When orthorhombic PaOs [Cmcm, orthorhombic] is calculated with r²SCAN, the volume is 21.1 Å³ per atom. When zircon-type ScVO4 [I41/amd, tetragonal] is calculated with r²SCAN, the shear modulus is 47 GPa and the Young's modulus is 129 GPa. We ran HSE on KBa3CuO4 [I4mm] and found that its calculated least direct gap is 3.59 eV. When monoclinic CrTi2F9 [C2, monoclinic] is calculated with r²SCAN+U+rVV10, the net magnetic moment is 0.08 μB per atom. We ran r²SCAN on NaCdIn2Sn [P4/nmm] and found that its formation energy is -0.14 eV per atom. When LiFeF4 [Cmc21] is calculated with r²SCAN+U, the calculated band gap is 3.40 eV. We ran r²SCAN+U on cubic Rb2CoPdF6 [Fm-3m, cubic] and found that its density is 5.01 g/cm³. When monoclinic KCoS2 [P21/c, monoclinic] is calculated with r²SCAN, the largest atomic moment is 2.11 μB, the magnetisation is 0.00 T, the size of the spin polarisation at Fermi level is 0.0 % and the lead of parallel spins over the best other order is -185 meV per magnetic atom. We ran r²SCAN on monoclinic AlSbOF4 [P21, monoclinic] and found that its net magnetic moment is 0.00 μB per atom. When monoclinic Tl2Cd3Se4 [C2/c, monoclinic] is calculated with HSE, the calculated least direct gap is 2.25 eV. When orthorhombic Pd6Bi3Sb [Pmm2, orthorhombic] is calculated with r²SCAN, the formation energy is -0.29 eV per atom. We ran r²SCAN+U on monoclinic CaMnO2 [C2/c, monoclinic] and found that its largest altermagnetic splitting is 0.14 eV, its mean altermagnetic splitting is 0.028 eV and its lead of the best altermagnetic order over the best other is 0.0 meV per magnetic atom. We ran r²SCAN on CaReSiO5 [C2/c] and found that its largest atomic moment is 1.22 μB, its magnetisation is 0.00 T and its lead of parallel spins over the best other order is -244.5 meV per magnetic atom. When NaFeO2 [I-42d] is calculated with r²SCAN+U+rVV10, the net magnetic moment is 0.00 μB per atom. When NaFeO2 (R-3m) is measured, the saturation moment per atom is 1.25 μB (in a saturating field, pulsed-field magnetization to 25 T). When cubic GdPt7 [Fm-3m, cubic] is calculated with GGA-PBE, the largest atomic moment is 6.91 μB, the magnetisation is 0.61 T, the size of the spin polarisation at Fermi level is 1 % and the lead of parallel spins over the best other order is 2 meV per magnetic atom. We ran r²SCAN on K2NiF4-type Rb2MnF4 and found that its formation energy is -2.98 eV per atom. When VNiP [P-62m] (no spin) is calculated with r²SCAN, the bulk modulus is 227 GPa. We ran GGA-PBE on hexagonal SrHBr [P63/mmc, hexagonal] and found that its density is 4.10 g/cm³, its energy above competing phases is 54 meV/atom and its cohesive energy is 3.09 eV/atom. When SrHBr (PbFCl type, P4/nmm) is measured, the density is 4.24 g/cm³. When RbPdAuCl4 [P2/c] is calculated with r²SCAN, the formation energy is -1.00 eV per atom. We ran r²SCAN on orthorhombic Mn3Zn3GeAs2 [Amm2, orthorhombic] and found that its density is 6.42 g/cm³, its energy above competing phases is 195 meV/atom, its cohesive energy is 2.68 eV/atom and its states at Fermi level is 0.38 per eV per atom. We ran GGA-PBE on rhombohedral U4ZrC3 [R-3m, rhombohedral] and found that its density is 14.68 g/cm³, its energy above competing phases is -50 meV/atom, its cohesive energy is 7.20 eV/atom and its states at Fermi level is 1.59 per eV per atom. When rhombohedral MnPd3O8 [R-3m, rhombohedral] is calculated with r²SCAN, the density is 5.57 g/cm³, the energy above competing phases is 45 meV/atom and the cohesive energy is 3.98 eV/atom. We ran GGA-PBE on monoclinic K2Ag2SnSe4 [P2/c, monoclinic] and found that its volume is 29.3 Å³ per atom. As measured, it has a volume of 27.74 Å³/atom (diffraction). When tetragonal Li5PrO4 [I-4, tetragonal] (permittivity: PBEsol) is calculated with an optimally tuned hybrid with PBEsol's permittivity (remark: 4f levels left out), the calculated band gap is 4.99 eV. When tetragonal HoV2Ru4Ge2 [P4/mmm, tetragonal] is calculated with GGA-PBE (remark: 4f moments left out), the net magnetic moment is 0.00 μB per atom. When monoclinic RbCaPd4Tl2 [P2/m, monoclinic] is calculated with r²SCAN, the density is 7.76 g/cm³, the energy above competing phases is 97 meV/atom, the cohesive energy is 3.24 eV/atom and the states at Fermi level is 0.37 per eV per atom. We ran GGA-PBE on Ba2CrPaO6 [P4/mbm] (compare: structure) and found that its volume in PBE is 14.91 Å³ per atom, its formation energy in PBE is -2.925 eV per atom and its largest moment on an atom in PBE is 2.37 μB. When tetragonal K2Cu3InS4 [P42/mcm, tetragonal] is calculated with GGA-PBE, the net magnetic moment is 0.00 μB per atom. We ran r²SCAN on orthorhombic CaAlBO4 [Pnma, orthorhombic] and found that its density is 3.32 g/cm³, its energy above competing phases is 43 meV/atom and its cohesive energy is 6.43 eV/atom. When cubic NpRh2Sn [Fm-3m, cubic] is calculated with r²SCAN, the largest atomic moment is 3.36 μB, the magnetisation is 0.00 T, the size of the spin polarisation at Fermi level is 0.0 % and the lead of parallel spins over the best other order is -35 meV per magnetic atom. We ran r²SCAN+U on triclinic CsWF6 [P-1, triclinic] and found that its density is 4.95 g/cm³ and its energy above competing phases is -54 meV/atom. We ran r²SCAN+rVV10 on monoclinic Na3TaSe4 [P21, monoclinic] and found that its net magnetic moment is 0.00 μB per atom.